InS (Pnnm): calculated and measured properties

Band gap. Experiment gives 2.07 eV (orthorhombic, 4.2 K), 1.9 eV (single crystal, 300 K, optical measurements), 2.07 eV (β, orthorhombic, indirect) and 2.11 eV (orthorhombic, single crystal, 10 K, optical absorption). Calculations give 2.22 eV with hybrid DFT (HSE06), 1.73 eV with SCAN, 2.37 eV with TASK, 0.81 eV with DFT (PBEsol), 8.00 eV with Hartree-Fock, 2.91 eV with PBE0, 1.35 eV with DFT (LDA), 2.17 eV with mBJ, 2.29 eV with GW (G₀W₀@PBE), 2.40 eV with DD-RSH-CAM with spin-orbit coupling, 1.79 eV with DFT (r2SCAN), 2.24 eV with B1WC, 1.63 eV with SCAN+rVV10 and 2.16 eV with RS-DDH.